r2SCAN run on SrRh5As2 (Immm) finished: bulk modulus B_0 = 154 GPa
r2SCAN run on KIn3 (112) (I-4m2, no. 119) finished: surface energy = 0.40 J m-2
r2SCAN+U run on LiFeP2O7 (P-1, no. 2) finished: computed minimum direct energy gap = 2.32 eV; vs measured: LiFeP2O7 (P21): optical gap = 2.58 eV (single crystal, absorption edge in optical transmission)
r2SCAN run on Be2SiON2 (Pmc21, no. 26) finished: density = 3.17 g cm⁻³, signed distance to the hull of all other phases (positive above) = 27 meV/atom, cohesive energy E_c = 6.01 eV per atom
DD-RSH-CAM run on Li11TiP5 (Cm, no. 8) finished: computed minimum direct energy gap less the fundamental gap with the dielectric-dependent range-separated hybrid DD-RSH-CAM = 0.35 eV
r2SCAN+DMFT at 600 K with a fixed double counting, paramagnetic run on Mo3Fe (Pm-3n), double counting: fixed, bands: r2scan, kelvin: 600 finished: band gap of the paramagnetic state from DMFT = 0.0 eV
r2SCAN run on Mg5B4 (P-3m1, no. 164) finished: E_f = -0.11 eV per atom
r2SCAN+rVV10 run on Zn3Sn3P4 (P-4m2, no. 115) finished: magnetization M = 0.00 Bohr magnetons per atom
HSE06+D3 run on Bi4Te5 (C2/m, no. 12) finished: volume = 31.8 Å3/atom
r2SCAN run on MgOs2O6 (102) (Pnn2, no. 34) finished: surface energy = 1.25 J m-2
r2SCAN+U run on Ni2ScRuO6 (R3, no. 146) finished: density = 5.67 g cm⁻³, signed distance to the hull of all other phases (positive above) = 24 meV/atom
r2SCAN run on Fe5Co2Al7 (C2/m, no. 12) finished: volume = 12.3 Å3/atom
r2SCANh run on In2Se3 (Cc, no. 9) finished: computed band gap = 1.61 eV; vs measured: In2Se3 (phase not stated): band gap = 1.25 eV (298 K)
r2SCAN+U run on K2Mn7Fe4O20(OH)2 (C2/m) finished: bulk modulus B_0 = 138 GPa
r2SCAN+U run on Cs2BiCu3F11 (Cm, no. 8) finished: shear modulus = 15 GPa, modulus of elasticity = 40 GPa
r2SCAN run on MgZnBeO3 (P21) finished: magnetization M = 0.00 Bohr magnetons per atom
r2SCAN+U+rVV10 run on CoSbF6 (P21, no. 4) finished: volume = 13.6 Å3/atom
r2SCAN+rVV10 run on Sn3Se7 (P1, no. 1) finished: density = 5.69 g cm⁻³, signed distance to the hull of all other phases (positive above) = 10 meV/atom, cohesive energy E_c = 3.32 eV per atom
r2SCAN run on NaCdAs (P63mc, no. 186) finished: bulk modulus B_0 = 47 GPa
r2SCAN run on Re2C (P63/mmc, no. 194) finished: volume = 11.5 Å3/atom
r2SCAN run on Ti4CuO2 (130) (Cmcm, no. 63) finished: surface energy = 1.68 J m-2
PBEsol+DMFT at 600 K with a fixed double counting, paramagnetic run on TiMoFe4 (F-43m, no. 216), double counting: fixed, bands: pbesol, kelvin: 600 finished: band gap of the paramagnetic state from DMFT = 0.0 eV, DMFT quasiparticle mass enhancement m*/m_b = 1.99, Sommerfeld coefficient γ per formula unit from DMFT = 56.0 mJ/(mol K²), largest dynamically screened local magnetic moment along a single axis in the paramagnetic phase (DMFT) = 0.85 μB, largest unscreened (instantaneous) local moment along one axis within DMFT = 2.01 μB
r2SCAN run on Ag2GaO(BO3) (P-3, no. 147) finished: E_f = -1.47 eV per atom
r2SCAN run on Hf2Si (211) (I4/mcm, no. 140) finished: work function = 4.16 eV